Computed values

We ran DD-r2SCANH on CO2 (C2/c) and found that its calculated energy band gap is 11.9 eV.
When Pt4Cu3 (R3) is calculated with HSE12s, the calculated energy band gap is 0.0 eV.
When RuCoNi2 (Imm2, #44) (+1.5% uniaxial strain along [001]) is calculated with OFR2, the calculated energy band gap is 0.0 eV.
When epsilon-W2C is calculated with HSE12s, the calculated energy band gap is 0.0 eV. In the lab, W2C (orthorhombic, Pbcn) shows a band gap of 0 eV (metallic, no gap).
We ran DD-RSH-CAM on LiCu2AgZrSe4 (P-42m, #111) and found that its calculated energy band gap is 3.0 eV.
We ran HSE12s on Fe5Pt4Ni (P4/mmm, #123) (-1.5% uniaxial strain along [001]) and found that its calculated energy band gap is 0.0 eV.
We ran HSE06 on Pb2MgSbBi (Cmc21, #36) (remark: doubtful: the result may owe much to the strain of another method's geometry) and found that its calculated energy band gap is 0.0 eV.
When MgHgTe2 (Pmn21) (+1.5% uniaxial strain along [010], other dimensions held) is calculated with HSE06, the calculated energy band gap is 1.2 eV.
We ran HSE06+D3(BJ) on C6H2I2N2O (P212121) and found that its calculated energy band gap is 2.5 eV.
When IrRhNi4Al6 (I4mm, #107) is calculated with GGA-PBEsol, the calculated energy band gap is 0.0 eV.
We ran HSE06 on BeAg2SnSe4 (I-42m, #121) (-1% biaxial strain in the (001) plane) and found that its calculated energy band gap is 0.8 eV.
We ran r2SCAN+D3(BJ)-ATM on La2HfSn2 (Immm, #71) and found that its calculated energy band gap is 0.0 eV.
We ran GW (G0W0@HSE06) on Cs2Hg2Br2I3Cl (Pm, #6) (+0.8% uniaxial strain along [001]) and found that its calculated energy band gap is 4.3 eV.
We ran PBE0 on RbCaCl3 (P4/mbm, #127) and found that its calculated energy band gap is 7.2 eV.
When NaTe3 (C2/m) is calculated with HSE06, the calculated energy band gap is 0.0 eV.
When TaNbAsP (Cm) (+3% shear strain between [100] and [010]) is calculated with GGA-PBEsol, the calculated energy band gap is 0.0 eV.
We ran DD-r2SCANH on alpha-CF4 (C2/c, #15) (at 4 GPa) and found that its calculated energy band gap is 17.4 eV.
We ran r²SCAN on NbPt3 (Pm-3m) (+1.5% uniaxial strain along [001]) and found that its calculated energy band gap is 0.0 eV.
When Ag2ZnSiTe4 (I-4) is calculated with SCAN0, the calculated energy band gap is 2.4 eV.
When C6H14As4O4Te2 (P-1, #2) is calculated with r2SCAN0, the calculated energy band gap is 2.2 eV.
When Ti6InGaN2 (P4/mmm, #123) is calculated with N12-SX, the calculated energy band gap is 0.0 eV.
When HfZrTiN3 (P2/m) is calculated with optB88-vdW, the calculated energy band gap is 0.0 eV.
When C40 NbSi2 (P6422, #181) is calculated with GGA-PBEsol, the calculated energy band gap is 0.0 eV. In the lab, it shows a band gap of 0 eV (a metal, no gap).
We ran r²SCAN on Sr3Si2SnGe (Imm2) and found that its calculated energy band gap is 0.0 eV.
When MgPb4S5 (R-3m, #166) (-1% uniaxial strain along [11-20]) is calculated with HSE06, the calculated energy band gap is 0.7 eV.
When C2H2N2S2 (Pbca, #61) (at 1.5 GPa) is calculated with HISS, the calculated energy band gap is 4.1 eV.
When beta-NaFeO2-type MgSiN2 (-0.8% uniaxial strain along [001]) is calculated with DD-RSH-CAM, the calculated energy band gap is 6.5 eV. Experimentally, unstrained MgSiN2 (wurtzite-type superstructure, orthorhombic, Pna21) has a band gap of 5.6 eV (powder, X-ray absorption and emission spectroscopy).
We ran optB88-vdW on Pt2Ni3Al5 (C2/m, #12) and found that its calculated energy band gap is 0.0 eV.
When NiAg6 (I4/mmm, #139) is calculated with HISS, the calculated energy band gap is 0.0 eV.
When Si5Ge4Sn (Imm2, #44) (+1.2% uniaxial strain along [001]) is calculated with GFN1-xTB (tight binding), the calculated energy band gap is 0.2 eV.
When Lu3AlO6 (Cmc21) (+2.4% biaxial strain in the (100) plane) is calculated with HSE06, the calculated energy band gap is 5.7 eV.
When BrI (Cmcm) (-2% biaxial strain in the (001) plane) is calculated with optPBE-vdW (remark: doubtful: it relaxed to a cell whose proportions differ from the given one's by over 8%), the calculated energy band gap is 1.1 eV.